First-principles data

crystal & symmetry & theory & shear modulus μ [GPa] & Young's modulus [GPa] & transverse contraction ratio & D_calc [g/cm^3] & bulk modulus B [GPa] & A^U & observed \\
\hline
lanthanum cobalt nickel germanide (LaCoNiGe2) & No. 119 & r2SCAN meta-GGA & 68.6 & 170 & 0.24 & 7.67 & 110 & 0.20 & - \\
intermetallic Y3PtIn3Sn2 & No. 189 & r2SCAN meta-GGA & 26.7 & 71.3 & 0.34 & 7.90 & 72.1 & 2.1 & - \\
intermetallic HfZr2Bi3 & No. 63 & r²SCAN+rVV10 & 56.6 & 142 & 0.25 & 11 & 93.7 & 0.64 & - \\
Ba2NiTeO6 & Fm-3m & r²SCAN+U & 77.4 & 195 & 0.26 & 6.91 & 135 & 0.31 & Ba2NiTeO6 (12-layer polytype, R-3m): bulk modulus 102 GPa (powder, synchrotron XRD in diamond anvil cell) \\
intermetallic FeRhIr & No. 156 & r2SCAN meta-GGA & 112 & 292 & 0.31 & 14.4 & 252 & 1.0 & - \\
strontium lanthanum indium oxide (SrLa2InO) & No. 123 & r²SCAN+rVV10 & 40.7 & 100 & 0.23 & 6.25 & 62.8 & 0.04 & - \\
SrLaZnIn & F-43m & r2SCAN meta-GGA & 23.7 & 59.5 & 0.25 & 5.58 & 40.1 & 0.31 & - \\
Zr4GeSi3 & No. 6 & r2SCAN meta-GGA & 93.3 & 230 & 0.23 & 6.04 & 144 & 0.39 & - \\
SrCaAg3 & Cmcm & r2SCAN meta-GGA & 16.0 & 42.3 & 0.32 & 5.60 & 37.9 & 0.52 & - \\
zinc gallium antimonide (ZnGa3Sb4) & No. 121 & r²SCAN+rVV10 & 21.8 & 57.7 & 0.32 & 5.63 & 54.7 & 0.61 & - \\
La5Mg & P-62m & r2SCAN meta-GGA & 12.6 & 32.4 & 0.29 & 5.72 & 25.5 & 0.12 & - \\
MnInGaF6 & P312 & r²SCAN+U & 11.3 & 30.7 & 0.37 & 3.94 & 32.9 & 1.3 & - \\
In4AsP3 & No. 38 & r²SCAN+rVV10 & 32.5 & 84.0 & 0.29 & 4.98 & 67.9 & 0.69 & - \\
erbium cobalt germanide (ErCo2Ge2) & No. 139 & r2SCAN meta-GGA & 72.9 & 184 & 0.26 & 9.24 & 127 & 0.11 & - \\
intermetallic TaW4Mo & No. 11 & r2SCAN meta-GGA & 140 & 362 & 0.29 & 17.4 & 292 & 0.08 & - \\
La2ZnAl7 & P4mm & r2SCAN meta-GGA & 38.5 & 98.4 & 0.28 & 4.25 & 74.1 & 0.44 & - \\
magnesium zirconium tin oxide (Mg2ZrSnO6) & No. 146 & r2SCAN meta-GGA & 94.8 & 240 & 0.26 & 5.20 & 169 & 0.03 & - \\
LaMgAl & Imma & r2SCAN meta-GGA & 35.1 & 86.1 & 0.23 & 4.24 & 52.3 & 0.03 & - \\
intermetallic Mn2WGa & No. 225 & r2SCAN meta-GGA & 62.2 & 164 & 0.32 & 10.6 & 151 & 5.3 & - \\
intermetallic VMoPd4 & No. 47 & r2SCAN meta-GGA & 92.3 & 241 & 0.31 & 10.8 & 208 & 0.87 & - \\
intermetallic YCd3 & No. 225 & r2SCAN meta-GGA & 26.1 & 69.1 & 0.32 & 7.81 & 65.6 & 1.7 & - \\
intermetallic Y3Rh8Bi & No. 160 & r2SCAN meta-GGA & 54.2 & 146 & 0.35 & 10.2 & 163 & 0.11 & - \\
niobium cobalt antimonide (Nb4Co5Sb5) & No. 82 & r2SCAN meta-GGA & 83.1 & 211 & 0.27 & 8.32 & 152 & 0.03 & - \\
lutetium nickel silicide (LuNiSi2) & No. 63 & r2SCAN meta-GGA & 68.7 & 177 & 0.29 & 7.81 & 137 & 0.36 & - \\
tantalum cobalt germanide (TaCoGe) & No. 62 & r2SCAN meta-GGA & 116 & 299 & 0.29 & 12.6 & 233 & 0.24 & - \\
Cu3AsSe3S & No. 8 & r2SCAN meta-GGA & 28.3 & 75.0 & 0.32 & 5.40 & 71.1 & 0.76 & - \\
intermetallic Ir8Pd & No. 139 & r2SCAN meta-GGA & 203 & 510 & 0.26 & 21.3 & 351 & 0.13 & - \\
scandium palladium telluride (ScPd7Te2) & No. 139 & r2SCAN meta-GGA & 30.2 & 84.1 & 0.39 & 9.55 & 129 & 3.3 & - \\
scandium(III) bromide & No. 148 & r²SCAN+rVV10 & 9.9 & 24.7 & 0.25 & 3.95 & 15.3 & 1.3 & density 3.914 g/cm³ \\
Na2BaMg(PO4)2 & No. 147 & r2SCAN meta-GGA & 51.7 & 130 & 0.25 & 3.90 & 86.8 & 0.08 & - \\
forsterite (dimagnesium silicate) & No. 62 & r2SCAN meta-GGA & 83.8 & 208 & 0.24 & 3.23 & 130 & 0.21 & shear modulus 81.3 GPa (olivine, 300 K), Young's modulus 201 GPa (orthorhombic, polycrystal, 293 K), Poisson's ratio 0.247 (forsterite, polycrystal, 298 K, nonporous synthetic aggregate), density 3.214 g/cm³ (forsterite, 298 K), bulk modulus 129 GPa \\
MnN & F-43m & r2SCAN meta-GGA & 38.4 & 107 & 0.39 & 5.22 & 157 & 0.44 & MnN (I4/mmm): bulk modulus 173 GPa (powder, X-ray diffraction in a diamond anvil cell) \\